DFT-PBE predicts that tetragonal SnCdO2 (P4mm, #99) has a computed smallest direct gap of 1.135 eV.
DFT (LDA) predicts that wurtzite Si0.5Ge0.5 (P63mc, #186) (+2% strain along the [1-100] axis, no transverse cell relaxation) (remark: without LO-TO splitting) has a highest zone-center phonon of 408 cm⁻¹. In the lab, Si0.5Ge0.5 (diamond-type random alloy, Fd-3m) shows a highest zone-centre phonon of 490 cm⁻¹ (film, 300 K, Raman scattering).
DFT (r2SCAN) predicts that trigonal Ti3Mo2Cu5 (P3m1, #156) (at p = 15 GPa) has a lattice constant a of 2.623 Å, a lattice constant c of 21.85 Å, a density of 8.332 g/cm³, a mean distance to the nearest neighbour of 2.554 Å, a shortest distance from Cu to its first shell of neighbours of 2.443 Å and a longest distance from Cu to its first shell of neighbours of 2.661 Å.
PET-OMAD-S (machine-learned potential) gives orthorhombic InScAlAs3 (Imm2, #44) a lowest optical phonon at the zone centre (negative if imaginary) of 42.99 cm⁻¹.
CHGNet 0.3.0 (machine-learned potential) gives a nanosheet of WTiMoS6 (+0.5% in-plane uniaxial strain perpendicular to the shortest lattice vector) an energy relative to the unstrained cell of 0.154 meV/atom and a uniaxial stress, positive in tension of 0.328 N/m.
DFT-PBE predicts that orthorhombic Ag3AuCu2Sn2 (Amm2, #38) (-0.75% (001) biaxial strain) has a volume of 18.1 Å³ per atom.
PBE+D3(BJ) predicts that monoclinic TiSnS2Se2 (C2/m, #12) ([010] axis strained uniaxially by +1%) has a computed band gap of 0.00 eV.
WC gives cubic CrNbN2 (Fd-3m, #227) (remark: doubtful: it includes the strain energy of another functional's geometry) an energy relative to the P4/mmm order of 13.50 meV/atom.
DFT-PBE gives a nanosheet of NbWSe3S a work function of 5.43 eV.
DFT-PBE predicts that B2 LaMg (-0.5% (110) biaxial strain) (remark: without LO-TO splitting) has a highest zone-center phonon of 198 cm⁻¹.
DFT-PBE predicts that a nanosheet of MnSb2Se2Te2 has an electron affinity of 4.53 eV.
DFT (r2SCAN) gives orthorhombic Pt3Zn3Sn2 (Pmm2, #25) ([100] axis strained uniaxially by +2%) a density of states within about 0.2 eV of the Fermi level of 0.271 states/eV per atom, an energy relative to the unstrained cell of 0.712 meV/atom and a uniaxial stress, positive in tension of 0.640 GPa.
PBE+D3(BJ) predicts that Sn4S5Se3 (Cm) (remark: doubtful) has a hole mass (harmonic mean over directions) of 0.688 m_e.
PET-OMat-S (machine-learned potential) gives monoclinic Pt2CoRuSi4 (Pm, #6) (remark: without LO-TO splitting) a highest zone-center phonon of 459 cm⁻¹.
DFT-PBE predicts that GaAl2AsSb2 (P3m1) (-2.25% biaxial strain in the (0001) plane) has a lowest optical phonon at the zone centre (negative if imaginary) of 42.14 cm⁻¹.
DFT-PBE predicts that Hf3N4 (Fd-3m) has a Poisson's ratio (Hill average) of 0.307, a longitudinal speed of sound in a polycrystal of 5.709 km/s, a transverse speed of sound in a polycrystal of 3.015 km/s and an elastic Debye temperature of 422.4 K.
B3LYP gives tetragonal Na2La2Zr3O10 (I4/mmm, #139) (same cell size and shape as Na2La2Ti3O10) a computed band gap of 5.10 eV.
AM05 gives MnP-type NiSi (Pnma, #62) (+1% strain along the [010] axis, no transverse cell relaxation) a density of states within about 0.2 eV of the Fermi level of 0.240 states/eV per atom, an energy relative to the unstrained cell of 1.016 meV/atom and a uniaxial stress, positive in tension of 2.458 GPa.
revPBE predicts that rhombohedral VMo2TaC4 (R3m, #160) (-4.5% biaxial strain in (10-10), no Poisson relaxation) has a density of states within about 0.2 eV of the Fermi level of 0.480 states/eV per atom.
MACE-MPA-0 (machine-learned potential) predicts that La2MnSiO6 (P4/mmm) has a lowest optical phonon at the zone centre (negative if imaginary) of -284.5 cm⁻¹.
DFT-PBE predicts that orthorhombic GeSi5 (Pmma, #51) has a hole mass (harmonic mean over directions) of 0.195 m_e.
LAK predicts that CuPt-ordered GaAs0.5Sb0.5 (R3m, #160) (same cell size and shape as Al2AsSb) has a computed band gap of 0.00 eV. Measurements on unstrained GaAs0.5Sb0.5 (alloy, F-43m) find a band gap of 0.81 eV.
PBE+D3(BJ) gives tetragonal KNbCl6 (I-4m2, #119) a volume of 29.5 Å³ per atom.
GFN1-xTB (tight binding) gives trigonal Si8C7Ge (P3m1, #156) (remark: without LO-TO splitting) a highest zone-center phonon of 780 cm⁻¹.